Simulation summary

Compound & Space group & experimental value & Functional & E$_{f}$ [eV/atom] \\
\hline
Pt$_{5}$InAs & P4/mmm & - & AM05 & -0.35 \\
In$_{4}$C$_{3}$ & R-3m & - & MACE-MPA-0 (machine-learned potential) & 1.04 \\
La$_{4}$Ga$_{2}$Si$_{3}$Ge$_{3}$ & C2 & - & vdW-DF2 & -0.53 \\
Cs$_{2}$ZrCl$_{4}$Br$_{2}$ & C2/m & - & DFT (r2SCAN) & -2.23 \\
RbSnSb & R3m & - & DFT (LDA) & -0.35 \\
CaSb2ZrO6 & R3 & - & TM & -2.35 \\
Mg$_{4}$HfAg & P4/mmm & - & TM & 0.00 \\
Al$_{3}$BN$_{2}$P$_{2}$ & P-4m2 & - & DFT (LDA) & -0.90 \\
Sb$_{4}$AlP$_{4}$As & I-4m2 & - & PET-OMAD-S (machine-learned potential) & 0.26 \\
YCo2SiP & I4mm & - & rev-vdW-DF2 & -0.99 \\
InAlO$_{3}$ & P2$_{1}$/m & - & RPA@r2SCAN & -2.58 \\
AuCu & Pm-3m & AuCu (P4/mmm): formation enthalpy -18 kJ/mol, or -0.091 eV/atom & RPA@r2SCAN & -0.06 \\